[HSE06] ordered Hg0.5Zn0.5SnSb2 (I-4): volume = 33.2 Å³/atom
[PET-OMat-S (machine-learned potential)] Al5 As1 Ga1 P5 (Cm), under 3 GPa: volume = 20.6 Å³/atom
[HISS] pyrite-type plumbic oxide: volume = 12.2 Å³/atom; vs experiment: PbO2 (P42/mnm): volume = 13.87 Å³/atom (diffraction)
[SevenNet-0 (machine-learned potential)] MgTiPt6 (P4/mmm): volume = 15.5 Å³/atom
[Stillinger-Weber (force field)] ordered Cd0.5Hg0.5Te (P-4m2), periodic 1/1 multilayer: volume = 33.8 Å³/atom
[PBEsol] Fr1 In1 Se2 (R-3m): volume = 30.5 Å³/atom
[PBEsol] ordered MgS0.5Te0.5 (P3m1): volume = 27.5 Å³/atom
[r2SCAN] Cu1 Ga1 Hg2 Se4 (I-4): volume = 25.4 Å³/atom